1. Sr2NiTeO6 (space group I4/m), -0.5% axial strain in the [001] direction: DFT-r2SCAN (remark: not the ground state) lattice parameter along the a axis 5.558 Å, lattice parameter c 7.993 Å, theoretical density 6.154 g cm⁻³, average nearest-neighbor distance ⟨d_NN⟩ 2.070 Å, minimum first-shell distance around Sr 2.590 Å, maximum first-shell bond length around strontium 2.780 Å; vs observed: unstrained Sr2NiTeO6 (monoclinic distorted perovskite, C2/m): density 6.15 g/cm³ (X-ray density, X-ray diffraction)
2. Mn2NiPdSb2 (space group R3m): PET-OMat-S (machine-learned potential) second-order elastic constant C44 40.95 GPa, VRH Poisson's ratio 0.328, longitudinal wave velocity of the polycrystalline aggregate 4.568 km/s, isotropic aggregate V_S 2.312 km/s, θ_D from elastic constants 291.0 K
3. NbW3Mo2 (space group Amm2): DFT-r2SCAN maximum first-shell bond length around molybdenum 2.771 Å
4. SnSi5C6 (space group P3m1): GFN1-xTB (tight binding) second-order elastic constant C13 82.41 GPa, second-order elastic constant C33 425.4 GPa, second-order elastic constant C44 96.84 GPa
5. PbSiC2 (space group R3m): SevenNet-0 (machine-learned potential) (remark: without LO-TO splitting) highest Γ-point phonon frequency 694 cm-1
6. Ba2PbP2 (space group Cmc21): PBE0@PBE calculated smallest direct gap 1.672 eV
7. W2MoTe6, sheet: SCAN electron affinity (EA) 3.6 eV
8. 39R-silicon carbide: PET-OMAD-S (machine-learned potential) V/N 10 Å³ per atom; vs observed: SiC (P3m1): volume 10.35 Å³/atom (diffraction)